First-principles data

AuCu3-type Tl3Y [Pm-3m] by LDA → average vF 7.474 10⁵ m/s, GH 22.03 GPa, E_Hill 59.35 GPa, elastic stiffness c11 87.20 GPa, elastic stiffness c12 53.29 GPa, elastic stiffness c44 26.25 GPa
CsCl-type AlRh, at 12 GPa by PET-OMAD-S (machine-learned potential) (remark: without LO-TO splitting) → highest phonon wavenumber at q = 0 (without LO–TO splitting) 319 1/cm
ZnCdSSe [P3m1], on the lattice of HgZnSSe by PBEsol → calculated Eg 1.1 eV; vs measured: Cd0.5Zn0.5S0.5Se0.5 (wurtzite, P63mc): band gap 2.43 eV (film, 300 K, optical transmission)
hcp Ag [P63/mmc] by PBE → lattice parameter along the a axis 2.933 angstrom, c-axis lattice parameter 4.804 angstrom, density 10.01 g/cm3, average distance from each atom to its closest neighbor 2.933 angstrom, minimum first-shell coordination distance d_min of Ag 2.933 angstrom, longest center-to-vertex distance in the Ag coordination polyhedron 2.939 angstrom; vs measured: a = 2.93, c = 4.79 Å (diffraction); Ag (Fm-3m): density 10.5 g/cm³ (pure)
Ni4PdCoFe2 [C2/m], -0.75% uniaxial strain along [010] by PBE → longest center-to-vertex distance in the Pd coordination polyhedron 2.567 angstrom, avg. transverse strain εT 0.289 %
TaFeLaKO6 [P4mm] by r²SCAN+rVV10 (remark: not the ground state; doubtful: it includes the strain energy of another functional's geometry) → E_f -2.9 eV atom⁻¹
ZrHfGe2O8 [I-4], -4.5% biaxial strain in the (001) plane, other dimensions held by PBE → effective mass of electrons 1.03 m0
WSSe [P-3m1] by PBE+D3(BJ) → lattice parameter along the a axis 3.214 angstrom, c-axis lattice parameter 12.46 angstrom, density 8.788 g/cm3, average distance from each atom to its closest neighbor 2.452 angstrom
InSb [C2/m] by TPSS → mean atomic volume 27 Å^3/atom; vs measured: InSb (F-43m): volume 34.12 Å³/atom (diffraction)
Sn2Li2O5 [Ccc2] by MACE-MPA-0 (machine-learned potential) → mean atomic volume 16 Å^3/atom
Al2InSb2As [P3m1] by optB88-vdW → E_f -0.2 eV atom⁻¹
NbVSiN [R3m], at 1.5 GPa by SCAN → density of electronic states g(E) within roughly 0.2 eV on either side of the Fermi level 0.910 states/eV per atom, average vF 2.990 10⁵ m/s
TiSiC2 [P3m1], at 9 GPa by GLLB-SC → mh* (harmonic average over directions) 0.773 m0
MgCd2ZnO4 [Cm], -0.75% uniaxial strain along [100] by PBEsol → lattice parameter along the a axis 12.55 angstrom, unit-cell parameter b 3.398 angstrom, c-axis lattice parameter 5.834 angstrom, density 5.672 g/cm3, average distance from each atom to its closest neighbor 2.017 angstrom, minimum first-shell coordination distance d_min of Mg 1.947 angstrom
PbO, 2D form by RPBE → E_vac − E_VBM 4.3 eV
InCr2FeO4I4, sheet by PBE (remark: not the ground state) → largest atomic spin magnetic moment 3.580 Bohr magnetons
Zr2S3Se, 2D form by PBEsol → E_vac − E_VBM 6.0 eV
Co [Im-3m] by LAK → mean atomic volume 12 Å^3/atom; vs measured: Co (Fm-3m): volume 11.17 Å³/atom (diffraction)
Ge3Si [P-4m2] by PET-OMAD-S (machine-learned potential) → bulk elastic modulus 70 GPa
Al2Sc3YN6 [C2], +2% biaxial strain in the (001) plane by PBE → calculated Eg 0.5 eV
NbTaLi2O6 [P4/m] by LDA (remark: doubtful: it includes the strain energy of another functional's geometry) → E_f -2.9 eV atom⁻¹
GaAl5Sb6 [P31m] by PBE → Debye temperature from elastic wave velocities 273.7 K
Ni3TeO6 [R3], -3% biaxial strain in the (0001) plane by r2SCAN → calculated Eg 1.7 eV; vs measured: Ni3TeO6 (R3): optical gap 2.6 eV (roughly, the onset of strong interband transitions, at 4.2 and 300 K, from optical transmittance, on a single crystal)
FeMg3Si2O8 [Pmc21], +2% biaxial strain in the (001) plane by MACE-MPA-0 (machine-learned potential) → E(ε) − E(0) 6.633 meV/atom, half-trace of the in-plane stress tensor (compression negative) 4.777 GPa